Calculations on the Mo_V defect (site 2 of 3) in tetragonal V-Ir compound V7Ir in I4/mmm (1/28 substitution) with r2SCAN meta-GGA yield a lattice parameter along the a axis of 4.218 angstrom, a unit-cell edge length c of 11.94 angstrom, a ⟨d⟩ from the doped site to its 8 NNs of 2.586 angstrom and a lattice volume change on a per-atom basis of 0.584 %. With r2SCAN meta-GGA, we obtain for tetragonal Ti-Ag-Zn compound Ti12AgZn3 in P4/mmm a lattice parameter along the a axis of 4.016 angstrom and a unit-cell edge length c of 16.12 angstrom. With r2SCAN meta-GGA, we obtain for the Li_Ge defect in Heusler MnCo2Ge (1/8 substitution) a lattice parameter along the a axis of 5.667 angstrom, a ⟨d⟩ from the doped site to its 8 NNs of 2.475 angstrom and a lattice volume change on a per-atom basis of -0.955 %. Calculations on the Ag_Au defect (next to 12 Pd) in monoclinic Pd-Au compound Pd8Au3 in C2/m (1/9 substitution) with r2SCAN meta-GGA yield a lattice parameter along the a axis of 8.901 angstrom, a b of 3.945 angstrom, a unit-cell edge length c of 10.12 angstrom, a ⟨d⟩ from the doped site to its 12 NNs of 2.798 angstrom and a lattice volume change on a per-atom basis of -0.075 %. With r2SCAN+D3(BJ), we obtain for In2S3 in Pbam a lattice parameter along the a axis of 9.561 angstrom, a b of 13.19 angstrom, a unit-cell edge length c of 3.798 angstrom, a crystal density of 4.518 g/cm3, an average nearest-neighbor distance of 2.494 angstrom and a mean interlayer distance of 4.780 angstrom. In the lab, In2S3 (I41/amd) shows a density of 4.63 g/cm³. Calculations on hexagonal U-Rh-Sn compound URhSn in P-62m with DFT (PBEsol) yield a lattice parameter along the a axis of 7.213 angstrom and a unit-cell edge length c of 4.038 angstrom. In the lab, it shows a = 7.358, c = 3.983 Å (85 K, neutron powder diffraction). Calculations on the Cu_Ag defect (next to 10 Ag) in tetragonal Sc-Ag compound ScAg5 in P4/mmm (1/20 substitution) with r2SCAN meta-GGA yield a lattice parameter along the a axis of 3.436 angstrom, a unit-cell edge length c of 9.091 angstrom, a ⟨d⟩ from the doped site to its 10 NNs of 2.805 angstrom and a lattice volume change on a per-atom basis of -1.267 %. With r2SCAN meta-GGA, we obtain for the Cu_Au defect in tetragonal Ba-Ca-Au compound Ba2CaAu in P4/mmm (1/8 substitution) a lattice parameter along the a axis of 4.042 angstrom, a unit-cell edge length c of 10.42 angstrom, a ⟨d⟩ from the doped site to its 8 NNs of 3.419 angstrom and a lattice volume change on a per-atom basis of -0.324 %. Calculations on the Ge_Bi defect in a sheet of SnBiSbTe4 (1/4 substitution) with r2SCAN meta-GGA yield a lattice parameter along the a axis of 4.327 angstrom, a b of 7.541 angstrom, a z_max − z_min of the atomic positions of 11.22 angstrom, a ⟨d⟩ from the doped site to its 6 NNs of 3.061 angstrom and a change in the in-plane area per atom of -2.187 %. Calculations on Ag substituting for Cd in CdPo in F-43m (1 in 16) with r2SCAN meta-GGA yield a lattice parameter along the a axis of 6.733 angstrom, a ⟨d⟩ from the doped site to its 4 NNs of 2.851 angstrom and a lattice volume change on a per-atom basis of -0.849 %. Calculations on tetragonal Sr2MgPd4Si3 (strontium magnesium palladium silicide) in P-4m2 with r2SCAN meta-GGA yield a lattice parameter along the a axis of 4.332 angstrom and a unit-cell edge length c of 10.20 angstrom. With r2SCAN+D3(BJ), we obtain for trigonal In2TeSe in P3m1 a lattice parameter along the a axis of 4.176 angstrom and a unit-cell edge length c of 17.28 angstrom. Calculations on the P_N defect (6-fold site) in orthorhombic Sr2BN2F in Pnma (1/16 substitution) with HSE06 hybrid DFT yield a lattice parameter along the a axis of 9.910 angstrom, a b of 3.953 angstrom, a unit-cell edge length c of 10.40 angstrom, an average distance from the dopant site to its nearest neighbor of 1.787 angstrom and a lattice volume change on a per-atom basis of 3.300 %. Calculations on the Zn_Fe defect in fct iron platinum (with 6.25% zinc) with r2SCAN meta-GGA yield a lattice parameter along the a axis of 2.741 angstrom, a unit-cell edge length c of 3.712 angstrom, a ⟨d⟩ from the doped site to its 12 NNs of 2.718 angstrom and a lattice volume change on a per-atom basis of 0.218 %. Calculations on the Mg_Ca defect (site 3 of 3) in monoclinic Ca5Ga2N4 (calcium gallium nitride) in P2_1/c (1/20 substitution) with r2SCAN meta-GGA yield a lattice parameter along the a axis of 6.040 angstrom, a b of 14.26 angstrom, a unit-cell edge length c of 4.793 angstrom, a ⟨d⟩ from the doped site to its 4 NNs of 2.224 angstrom and a lattice volume change on a per-atom basis of -1.145 %. Calculations on V3Cr5 in P4/mmm with r2SCAN meta-GGA yield a lattice parameter along the a axis of 2.873 angstrom and a unit-cell edge length c of 11.56 angstrom.